1. Nb2MoIr3Co6 (space group Pmmm), +2.4% biaxial strain in the (001) plane: PET-OMat-S (machine-learned potential) V/N 13 Å3/atom
2. La2Au6Zn (space group P-3m1): PET-MAD-S 1.6 (machine-learned potential) V/N 22 Å3/atom
3. AlBPSb (space group Pm), -1% biaxial strain in the (001) plane: PET-OMAD-S (machine-learned potential) V/N 19 Å3/atom
4. CsRbV2N4 (space group F-43m), -3.6% biaxial strain in the (001) plane: DFT-PBEsol V/N 17 Å3/atom
5. Ga2TeSe (space group Ima2): DFT (r2SCAN) V/N 27 Å3/atom
6. Fe2CdSi (space group P4/mmm): MACE-MPA-0 (machine-learned potential) V/N 14 Å3/atom
7. PbF4 (space group I-43m): DFT (LDA) V/N 13 Å3/atom; vs experiment: PbF4 (I4/mmm): volume 14.48 Å³/atom (diffraction)
8. CaPdPO6 (space group P312), -3.6% biaxial strain in the (0001) plane: DFT (r2SCAN) V/N 11 Å3/atom
9. HgB2C8N8 (space group P-3m1): HSE06+D3 V/N 17 Å3/atom
10. RbZrBr3 (space group P63/mmc): DFT-PBEsol V/N 31 Å3/atom
11. Mn23C6 (space group Fm-3m): DFT (r2SCAN) (remark: doubtful) V/N 10 Å3/atom; vs experiment: volume 10.25 Å³/atom (298 K, diffraction)
12. Al8Sn (space group I4/mmm): DFT (LDA) V/N 17 Å3/atom